Computed values

At the hybrid DFT (HSE06) level, CuPO2F2 (Cmcm) shows a calculated band gap of 3.71 eV. At the hybrid DFT (HSE06) level, Na2H4O6 (C2/m) shows a calculated band gap of 4.50 eV. At the hybrid DFT (HSE06) level, AlYSeO6 (P312) shows a calculated band gap of 4.97 eV. According to hybrid DFT (HSE06), GeSO4 (Pnma) has a calculated band gap of 5.72 eV. According to GW (G0W0 from r2SCAN), AuYCl6 (C2) has a calculated band gap of 3.44 eV. At the G0W0 with spin-orbit coupling level, Ga2KH2Te (Cm) shows a calculated band gap of 2.01 eV. At the DFT (PBE) level, RuY2H2 (I4/mmm) shows a calculated band gap of 0.00 eV. According to hybrid DFT (HSE06), TiZrBa2O6 (P4mm) has a calculated band gap of 3.94 eV. Measurements on TiZrBa2O6 (alloy, Pm-3m) find a band gap of 3.3 eV (diffuse reflectance). According to DFT (r2SCAN), ScRbF4 (P4/mmm) has a calculated band gap of 6.53 eV. At the DFT (r2SCAN) level, PbTl2Ca (P3121) shows a calculated band gap of 0.00 eV. According to DFT (r2SCAN), Sc2BN (Cmcm) has a calculated band gap of 0.00 eV. At the DFT (r2SCAN) level, Cd3(BO3)As (P63/mmc) shows a calculated band gap of 0.00 eV. At the DFT (r2SCAN) level, SnY2Se (R-3m) shows a calculated band gap of 0.00 eV. At the DFT (r2SCAN) level, GdLiS2 (R-3m) shows a calculated band gap of 2.34 eV. According to DD-r2SCANH, Ti3Sc2Ca3O12 (Ia-3d) has a calculated band gap of 6.86 eV. According to DFT (PBE), Ag3Ba4 (I-43d) has a calculated band gap of 0.00 eV. At the hybrid DFT (HSE06) level, Ca2SrPN (Cc) shows a calculated band gap of 1.91 eV. According to G0W0 with spin-orbit coupling, CsIO3 (I-43m) has a calculated band gap of 5.11 eV. Experimentally, CsIO3 (R3m) has a band gap of 4.2 eV (powder). According to hybrid DFT (HSE06), Ba2AsBr (R-3m) has a calculated band gap of 1.74 eV. According to DD-RSH-CAM, CaMg2N2 (P-3m1) has a calculated band gap of 3.68 eV. Experimentally, it has a band gap of 3.2 eV (trigonal P-3m1, powder, 300 K, diffuse reflectance). At the DFT (r2SCAN) level, In9Rh2Cs (P6/mmm) shows a calculated band gap of 0.00 eV. According to hybrid DFT (HSE06), POBr9 (P-1) has a calculated band gap of 2.63 eV. According to DFT (r2SCAN), Sn4Co4Pa3Th (P-4m2) has a calculated band gap of 0.00 eV. At the DFT (PBE) level, CsSiI3 (R3m) shows a calculated band gap of 0.61 eV.